Calculated properties

| Compound | Symmetry | System | measured | Theory | Remark | Result |
|---|---|---|---|---|---|---|
| IrAl5 | C2/m | - | - | MACE-MPA-0 (machine-learned potential) | - | energy of formation -0.28 eV/atom |
| Ni | Fm-3m | - | saturation moment per atom = 0.62 μB (experimental value quoted from the CRC Handbook) | PBE+SOC | - | net moment 0.62 μB/atom |
| palladium nickel germanide PdNiGe<sub>2</sub> | Pmn2<sub>1</sub> | +2% uniaxial strain along [001], other dimensions held | - | LAK | - | density of states within about 0.2 eV of the Fermi level 0.299 states/eV per atom |
| Hf<sub>3</sub>Zr<sub>4</sub>Sn intermetallic | Pmm2 | - | - | PBE | - | volume 22.8 Å³/atom |
| Fe2CoNi2 | I4mm | -3.6% uniaxial strain along [001] | - | PBEsol | - | lattice constant a 2.462 Å; lattice constant c 17.44 Å; density 9.050 g/cm³; mean distance to the nearest neighbour 2.434 Å; shortest distance from Co to its first shell of neighbours 2.407 Å; longest distance from Co to its first shell of neighbours 2.485 Å |
| TaMoCo2 | Cmmm | - | - | AM05 | - | density of states within about 0.2 eV of the Fermi level 0.933 states/eV per atom; mean Fermi velocity 3.943 10⁵ m/s |
| tungsten molybdenum telluride WMoTe<sub>4</sub> | P-6m2 | +1.5% biaxial strain in the (0001) plane | - | r2SCAN | - | calculated smallest direct gap 0.847 eV |
| ScAlO<sub>3</sub> (scandium aluminate) | R-3 | - | - | LDA | without LO-TO splitting | top optical phonon 706 cm-1 |